Simulation summary

CdI2-type SnSe₂ was studied in HSE06@PBE, where its calculated band gap equals 0.91 eV. In the lab, it shows a band gap of 1.0 eV (CdI2 type (C6), indirect). Within PET-OMat-S (machine-learned potential), alpha-MnTe (space group P63/mmc) (-4.5% uniaxial strain along [0001]) (remark: doubtful: it relaxed to a cell whose proportions differ from the given one's by over 8%) is found to have an energy relative to the unstrained cell of 9.611 meV/atom and a uniaxial stress, positive in tension of -3.297 GPa. Within DFT-r2SCAN, GeSi₇C₇Sn (space group No. 156) (ε_[0001] = -1%, uniaxial) is found to have a density of states within about 0.4 eV of the Fermi level of 0.119 states/eV per atom. Within CHGNet 0.3.0 (machine-learned potential), YZnIn (space group No. 74) (ε_[010] = -3%, uniaxial) is found to have a volume of 22.3 Å³/atom. Sn₈S₃Se₃Te₂ (space group No. 6) (ε_[100] = +1.5%, uniaxial) was studied in optB88-vdW, where its volume equals 30.7 Å³/atom. Hg₂SSe (space group No. 8) was studied in Stillinger-Weber (force field), where its volume equals 26.6 Å³/atom. Within DFT-PBEsol, CdMn2ZnTe4 (space group Cm) (+1% biaxial strain in the (001) plane) is found to have a lattice constant a of 14.75 Å, a lattice constant b of 4.479 Å, a lattice constant c of 7.642 Å, a density of 5.343 g/cm³, a mean distance to the nearest neighbour of 2.689 Å and a shortest distance from Cd to its first shell of neighbours of 2.810 Å. NbAlN₂ (space group No. 164) ((0001)-plane biaxial strain: -1.2%) was studied in DFT-r2SCAN, where its volume equals 9.4 Å³/atom. Within DFT-PBEsol, Sc₂O₃ (space group No. 12) (ε_[001] = -3.6%, uniaxial) is found to have a volume of 11.7 Å³/atom. Experiment gives unstrained Sc2O3 (Ia-3) a volume of 11.89 Å³/atom (296 K, diffraction). Within DFT-PBEsol, AuNi₂SbO₄ (space group No. 10) is found to have a density of states within about 0.2 eV of the Fermi level of 0.580 states/eV per atom. Within DFT-PBEsol, Al₂CO (space group No. 187) (at 9 GPa) is found to have a lowest optical phonon at the zone centre (negative if imaginary) of 310.9 cm⁻¹, a mean electronic relative permittivity of 5.168, a long-wavelength refractive index (mean over directions) of 2.273 and a birefringence (extraordinary less ordinary index) of 0.085. In the lab, Al2CO (hexagonal, P63mc) at ambient pressure shows a refractive index of 2.11 (at 589 nm, in the basal plane). Within DFT-HSE06, NaSi2N3 (space group Cmc21) (-2.4% uniaxial strain along [010], other dimensions held) is found to have a calculated smallest direct gap of 6.029 eV. Within DFT-PBEsol, O3-NaRhO₂ (space group No. 166) ((0001)-plane biaxial strain: +1.5%) is found to have an electron effective mass of 0.89 m_e. ZrN (space group P63/mmc) (-1.5% biaxial strain in the (11-20) plane, other dimensions held) was studied in DFT (LDA) (remark: without LO-TO splitting), where its highest zone-center phonon equals 696 cm-1. Within DFT-PBE, Cs₃BiSbBr₉ (space group No. 156) is found to have a formation energy of -1.33 eV/atom. Within DFT-r2SCAN, CoNi2 (space group P-3m1) (+2.25% shear strain between [1-100] and [0001]) is found to have a magnetic moment of 1.07 μB/atom. PbSnSe2 (space group R-3m) was studied in PET-OMat-S (machine-learned potential), where its shear modulus (Hill average) equals 23.01 GPa, its Young's modulus (Hill average) equals 59.16 GPa, its elastic constant C11 equals 74.90 GPa, its elastic constant C12 equals 24.64 GPa, its elastic constant C13 equals 37.74 GPa and its elastic constant C33 equals 63.68 GPa. Within PET-OMat-S+D3(BJ) (machine-learned potential), Li₄RuIrO₆ (space group No. 5) ((010)-plane biaxial strain: +2.4%) is found to have a volume of 9.0 Å³/atom. GeBi₃SbSe₇ (space group No. 156) was studied in r2SCAN+rVV10, where its lattice constant a equals 4.090 Å, its lattice constant c equals 22.75 Å, its density equals 6.923 g/cm³ and its mean distance to the nearest neighbour equals 2.846 Å. Within PBE+D3(BJ), WMoTe4 (space group Cm) (at 3 GPa) is found to have a lattice constant a of 13.46 Å, a lattice constant b of 3.466 Å, a lattice constant c of 6.005 Å, a density of 9.470 g/cm³, a mean distance to the nearest neighbour of 2.702 Å and a shortest distance from Te to its first shell of neighbours of 2.700 Å. ScTi4Fe5Sn5 (space group R3m) was studied in DFT-PBE, where its magnetic moment equals 0.10 μB/atom. Au₂Bi₂PNCl₂ (space group No. 160) (at 4.5 GPa) was studied in DFT (LDA), where its calculated band gap equals 0.00 eV. In₂BiF (space group No. 129) (-2.4% equibiaxial strain in (001), other strain components zero) was studied in PBE+D3, where its calculated band gap equals 0.00 eV. Ti2Ga (space group P63/mmc) was studied in DFT-PBEsol, where its volume equals 15.7 Å³/atom. As measured, it has a volume of 16.15 Å³/atom (diffraction). Within DFT-PBE, SnSiO₄ (space group No. 65) (ε_[001] = -0.5%, uniaxial) is found to have a lattice constant a of 6.342 Å, a lattice constant b of 6.511 Å, a lattice constant c of 2.964 Å, a density of 5.719 g/cm³, a mean distance to the nearest neighbour of 1.853 Å and a shortest distance from O to its first shell of neighbours of 1.779 Å. Al₅PAs₄ (space group No. 82) ((001)-plane biaxial strain: -4.5%) was studied in PET-OMat-S+D3(BJ) (machine-learned potential), where its lowest optical phonon at the zone centre (negative if imaginary) equals 108.0 cm⁻¹. hcp Pt (space group P63/mmc) was studied in SevenNet-0 (machine-learned potential), where its lowest optical phonon at the zone centre (negative if imaginary) equals 56.03 cm⁻¹. In2SeS (space group P63mc) was studied in PBE+D3(BJ), where its lowest optical phonon at the zone centre (negative if imaginary) equals 19.06 cm⁻¹. Within DFT-PBE, Ti₃Mo₃Si₄ (space group No. 38) is found to have a volume of 14.8 Å³/atom. Zn₄S₃Se (space group No. 166) (at 1.5 GPa) was studied in DFT-PBEsol, where its density of states within about 0.2 eV of the Fermi level equals 0.165 states/eV per atom. Within DFT-PBE, LiBS₂ (space group No. 122) is found to have a calculated smallest direct gap of 2.508 eV. Within DFT-PBEsol, cubic Sr₂MgMoO₆ is found to have a volume of 12.2 Å³/atom. In the lab, Sr2MgMoO6 (P-1) shows a volume of 12.29 Å³/atom (diffraction).